Simulation summary

trigonal GeSi<sub>2</sub> in P3m1, no. 156 / DFT-PBEsol / density 3.395 g/cm³ / mean distance to the nearest neighbour 2.374 Å / lattice constant a 3.902 Å / lattice constant c 19.11 Å / mean distance from the Ge site to its 4 nearest neighbours 2.412 Å
hexagonal MoPI in P-6m2, no. 187 / rev-vdW-DF2 / density 5.754 g/cm³ / mean distance to the nearest neighbour 2.580 Å / lattice constant a 3.694 Å / lattice constant c 12.39 Å / mean distance from the Mo site to its 6 nearest neighbours 2.619 Å
trigonal W<sub>2</sub>ZrS<sub>6</sub> in P3m1, no. 156 / PBE+D3(BJ) / density 6.512 g/cm³ / mean distance to the nearest neighbour 2.457 Å / lattice constant a 3.271 Å / lattice constant c 17.93 Å / mean distance from the Zr site to its 6 nearest neighbours 2.510 Å
rhombohedral Pb<sub>3</sub>Si in R3m, no. 160 / DFT-PBE / density 7.232 g/cm³ / mean distance to the nearest neighbour 2.803 Å / lattice constant a 4.667 Å / lattice constant c 23.73 Å / mean distance from the Pb site to its 4 nearest neighbours 2.943 Å
cubic MoN in F-43m, no. 216 / PBE+D3(BJ) / density 7.452 g/cm³ / mean distance to the nearest neighbour 1.996 Å / lattice constant a 4.611 Å / shortest distance from Mo to another atom 1.996 Å; vs expt.: MoN (hexagonal): density = 9.2 g/cm³ (298 K)
tetragonal LaAlO<sub>3</sub> in I4/mcm, no. 140 / DFT-PBE / density 6.381 g/cm³ / mean distance to the nearest neighbour 2.042 Å / lattice constant a 5.387 Å / lattice constant c 7.672 Å / shortest distance from Al to another atom 1.918 Å; vs expt.: LaAlO3 (perovskite, R-3c): density = 6.532 g/cm³ (from unit-cell volume)
Ca2HfSnO6 in I4/m / DFT-PBE / density 6.008 g/cm³ / mean distance to the nearest neighbour 2.148 Å / lattice constant a 5.656 Å / lattice constant c 8.180 Å / mean distance from the Ca site to its 8 nearest neighbours 2.661 Å
monoclinic TaNbAsN in Pc, no. 7 / DFT-PBE / density 9.089 g/cm³ / mean distance to the nearest neighbour 2.172 Å / lattice constant a 4.865 Å / lattice constant b 5.023 Å / lattice constant c 6.257 Å / β of the conventional cell 119.9 °
orthorhombic ZrTi<sub>3</sub>Si<sub>8</sub> in Pmm2, no. 25 / DFT-PBEsol / density 4.373 g/cm³ / mean distance to the nearest neighbour 2.507 Å / lattice constant a 3.558 Å / lattice constant b 3.581 Å / lattice constant c 13.70 Å / mean distance from the Zr site to its 10 nearest neighbours 2.774 Å
Li6CdCl8 in Fm-3m / DFT-PBEsol / density 2.668 g/cm³ / mean distance to the nearest neighbour 2.574 Å / lattice constant a 10.29 Å / mean distance from the Cd site to its 6 nearest neighbours 2.588 Å
cubic Al in Fm-3m, no. 225 / DFT-PBE / density 2.726 g/cm³ / mean distance to the nearest neighbour 2.854 Å / lattice constant a 4.036 Å / shortest distance from Al to another atom 2.854 Å; vs expt.: density = 2.7 g/cm³ (cubic, 293 K), a = 4.05 Å
rhombohedral LiNbCl<sub>6</sub> in R-3, no. 148 / DFT-PBEsol / density 2.786 g/cm³ / mean distance to the nearest neighbour 2.380 Å / lattice constant a 6.201 Å / lattice constant c 16.78 Å / mean distance from the Cl site to its 2 nearest neighbours 2.456 Å
monoclinic In<sub>3</sub>GaSb<sub>2</sub>Bi<sub>2</sub> in Cm, no. 8 / DFT-PBEsol / density 6.450 g/cm³ / mean distance to the nearest neighbour 2.769 Å / lattice constant a 15.26 Å / lattice constant b 4.597 Å / lattice constant c 8.013 Å / β of the conventional cell 99.91 °
tetragonal CaSi<sub>2</sub> in I4<sub>1</sub>/amd, no. 141 / DFT-PBEsol / density 2.660 g/cm³ / mean distance to the nearest neighbour 2.548 Å / lattice constant a 4.223 Å / lattice constant c 13.48 Å / shortest distance from Ca to another atom 3.067 Å; vs expt.: density = 2.58 g/cm³ (α-ThSi2 type, high-pressure high-temperature synthesised form, X-ray diffraction), a = 4.283, c = 13.52 Å (tetragonal)
orthorhombic ZrTa<sub>3</sub>Si<sub>8</sub> in Amm2, no. 38 / DFT-r2SCAN / density 7.756 g/cm³ / mean distance to the nearest neighbour 2.520 Å / lattice constant a 7.169 Å / lattice constant b 3.579 Å / lattice constant c 14.34 Å / mean distance from the Ta site to its 10 nearest neighbours 2.720 Å
rhombohedral AuInCl<sub>4</sub> in R-3m, no. 166 / PBE+D3(BJ) / density 5.141 g/cm³ / mean distance to the nearest neighbour 2.692 Å / lattice constant a 4.033 Å / lattice constant c 62.42 Å / mean distance from the Cl site to its 3 nearest neighbours 2.694 Å
monoclinic In<sub>2</sub>BAlN<sub>4</sub> in Pm, no. 6 / DFT-PBEsol / density 5.766 g/cm³ / mean distance to the nearest neighbour 1.786 Å / lattice constant a 5.283 Å / lattice constant b 3.226 Å / lattice constant c 5.466 Å / β of the conventional cell 90.95 °
tetragonal AuGaO<sub>2</sub> in P4mm, no. 99 / rev-vdW-DF2 / density 9.365 g/cm³ / mean distance to the nearest neighbour 2.068 Å / lattice constant a 3.776 Å / lattice constant c 3.715 Å / mean distance from the Ga site to its 4 nearest neighbours 1.902 Å
cubic PbTiO3 in Pm-3m / DFT-PBE / density 8.050 g/cm³ / mean distance to the nearest neighbour 2.149 Å / lattice constant a 3.969 Å / shortest distance from Pb to another atom 2.806 Å; vs expt.: a = 3.961 Å (cubic perovskite); PbTiO3 (P4mm): density = 7.9 g/cm³ (single crystal)
cubic SrTiO<sub>3</sub> in Pm-3m, no. 221, under uniaxial strain of -1.2% in the [110] direction / DFT-PBEsol / density 5.184 g/cm³ / mean distance to the nearest neighbour 2.099 Å / shortest distance from Sr to its first shell of neighbours 2.722 Å / longest distance from Sr to its first shell of neighbours 2.764 Å / mean transverse strain 0.301 %; vs expt.: unstrained SrTiO3 (cubic perovskite, Pm-3m): density = 5.118 g/cm³ (ceramic, X-ray (theoretical) density from measured unit cell volume, X-ray diffraction)
trigonal Al<sub>3</sub>As<sub>2</sub>Sb in P3m1, no. 156 / DFT-PBEsol / density 3.924 g/cm³ / mean distance to the nearest neighbour 2.490 Å / lattice constant a 4.125 Å / lattice constant c 10.12 Å / mean distance from the Al site to its 4 nearest neighbours 2.530 Å
CdSe in Fm-3m, started as Pmmn / PBE+D3(BJ) / density 7.012 g/cm³ / mean distance to the nearest neighbour 2.830 Å / lattice constant a 5.660 Å / shortest distance from Cd to another atom 2.830 Å; vs expt.: CdSe (cadmoselite, wurtzite type, P63mc): density = 5.66 g/cm³ (X-ray density)
hexagonal Nb<sub>3</sub>Al<sub>3</sub>C<sub>5</sub> in P6<sub>3</sub>/mmc, no. 194 / DFT-r2SCAN / density 5.667 g/cm³ / mean distance to the nearest neighbour 2.089 Å / lattice constant a 3.257 Å / lattice constant c 26.77 Å / mean distance from the Nb site to its 6 nearest neighbours 2.304 Å
Li7SbO6 in R3 / DFT-PBEsol / density 3.412 g/cm³ / mean distance to the nearest neighbour 1.921 Å / lattice constant a 5.561 Å / lattice constant c 14.52 Å / mean distance from the Sb site to its 6 nearest neighbours 2.018 Å; vs expt.: a = 5.393, c = 15.084 Å (diffraction)
monoclinic Y<sub>2</sub>TiSiO<sub>7</sub> in Cm, no. 8 / DFT-r2SCAN / density 3.980 g/cm³ / mean distance to the nearest neighbour 1.802 Å / lattice constant a 6.891 Å / lattice constant b 9.126 Å / lattice constant c 4.957 Å / β of the conventional cell 101.8 °
tetragonal LiAlTi<sub>2</sub>O<sub>6</sub> in P4/mmm, no. 123 / DFT-PBE / density 3.369 g/cm³ / mean distance to the nearest neighbour 2.039 Å / lattice constant a 3.844 Å / lattice constant c 7.527 Å / mean distance from the Ti site to its 6 nearest neighbours 1.923 Å
wurtzite CdS / DFT-r2SCAN / density 4.709 g/cm³ / lattice constant a 4.168 Å / lattice constant c 6.773 Å / mean distance from the Cd site to its 4 nearest neighbours 2.548 Å; vs expt.: density = 4.819 g/cm³ (greenockite), a = 4.13, c = 6.74 Å (wurtzite, 300 K)
hexagonal GeZnSSe in P-6m2, no. 187 / rev-vdW-DF2 / density 3.837 g/cm³ / mean distance to the nearest neighbour 2.434 Å / lattice constant a 3.891 Å / lattice constant c 16.44 Å / mean distance from the Ge site to its 3 nearest neighbours 2.541 Å
trigonal HfZrGeO<sub>6</sub> in P3m1, no. 156 / DFT-PBE / density 7.681 g/cm³ / mean distance to the nearest neighbour 2.124 Å / lattice constant a 3.552 Å / lattice constant c 8.672 Å / mean distance from the Ge site to its 8 nearest neighbours 2.118 Å
marcasite-type RuSb2 in Pnnm / DFT-PBE / density 8.717 g/cm³ / mean distance to the nearest neighbour 2.653 Å / lattice constant a 6.025 Å / lattice constant b 6.751 Å / lattice constant c 3.227 Å / mean distance from the Sb site to its 4 nearest neighbours 2.734 Å; vs expt.: density = 9.063 g/cm³ (loellingite, 298 K), a = 5.951, b = 6.674, c = 3.179 Å (diffraction, on the paper's own axes)
Rb2TaNbO6 in Fm-3m / DFT-PBEsol / density 6.876 g/cm³ / mean distance to the nearest neighbour 2.180 Å / lattice constant a 8.054 Å / mean distance from the Rb site to its 12 nearest neighbours 2.847 Å
trigonal WTa<sub>3</sub>N<sub>4</sub> in P-3m1, no. 164 / DFT (LDA) / density 15.73 g/cm³ / mean distance to the nearest neighbour 2.190 Å / lattice constant a 2.880 Å / lattice constant c 11.51 Å / mean distance from the Ta site to its 6 nearest neighbours 2.199 Å